First-principles data

PdAs2 [Pa-3], Cu substituting for Pd, 1 in 8
functional: DFT-r2SCAN
density of electronic states g(E) within roughly 0.4 eV on either side of the Fermi level: 0.267 states/eV per atom

Ru6YLaSi4 [No. 191]
functional: RPBE
density of electronic states g(E) within roughly 0.4 eV on either side of the Fermi level: 0.840 states/eV per atom

rutile VO2 [P42/mnm], (100) surface, 11.3 Å film
functional: DFT-PBEsol
work function: 5.76 eV
experiment: VO2 (P21/c): work function 4.81 eV

Ge7Sn2Si [Imm2]
functional: DFT-PBEsol
mass density: 5.189 g cm⁻³
nearest-neighbor distance averaged over all atoms: 2.487 Å
a: 4.116 Å
unit-cell parameter b: 20.60 Å
c lattice constant: 5.842 Å
Si–neighbour distance averaged over the 4 closest atoms: 2.517 Å

GaInSe2 (110) [No. 123], film thickness 11.5 Å
functional: DFT-PBE
nearest-neighbor distance averaged over all atoms: 2.805 Å
slab thickness d between the centres of the outermost atoms: 9.102 Å
minimum nearest-neighbour distance: 2.678 Å

MgTe [Fm-3m], (110) surface, 8.4 Å film
functional: PBEsol+D3(BJ)
CBM depth below vacuum: 3.93 eV

TiSe [No. 62]
functional: DFT-PBEsol
density of electronic states g(E) within roughly 0.2 eV on either side of the Fermi level: 0.544 states/eV per atom

SnSiGe2 [P3m1], (11-20) surface, 4.1 Å film, hydrogen-capped
functional: DFT-PBEsol
ionization energy: 5.40 eV

Ag
functional: EAM (force field)
average volume per atom: 17.1 Å³/atom
experiment: volume 16.87 Å³/atom (diffraction)

Nb2O5 [No. 59]
functional: DFT-r2SCAN
a: 3.822 Å
unit-cell parameter b: 12.92 Å
c lattice constant: 3.976 Å
mass density: 4.495 g cm⁻³
nearest-neighbor distance averaged over all atoms: 1.855 Å
minimum nearest-neighbour distance: 1.776 Å
experiment: Nb2O5 (phase not stated): density 4.7 g/cm³

orthorhombic PtSi (100), film thickness 11.2 Å
functional: RPBE
remark: doubtful: it includes the strain energy of another functional's geometry
surface energy per unit area: 1.38 J/m2

TiZrTe4 [No. 10], Hf_Ti, sublattice concentration 1/4
functional: PBE+D3(BJ)
substitution energy E_sub: -0.38 eV

FeSe [P63/mmc], (11-20) surface, 3.7 Å film
functional: DFT-PBEsol
nearest-neighbor distance averaged over all atoms: 2.343 Å
slab thickness d between the centres of the outermost atoms: 2.369 Å
minimum nearest-neighbour distance: 2.343 Å

AlB2-type MnB2 [P6/mmm], Ni substituting for Mn, 1 in 8
functional: DFT-PBE
density of electronic states g(E) within roughly 0.4 eV on either side of the Fermi level: 0.348 states/eV per atom
spin polarisation of the electronic states near the Fermi level: 24.77 %
total spin magnetic moment of the cell: 2.973 μ_B
largest single-site spin moment (m_max): 2.368 μ_B

VGeSi [F222]
functional: DFT-r2SCAN
remark: doubtful: it includes the strain energy of another functional's geometry
formation enthalpy: -0.22 eV per atom

SnSi2CGe2 (100) [No. 119], film thickness 3.7 Å
functional: DFT-r2SCAN
computed band gap: 0.00 eV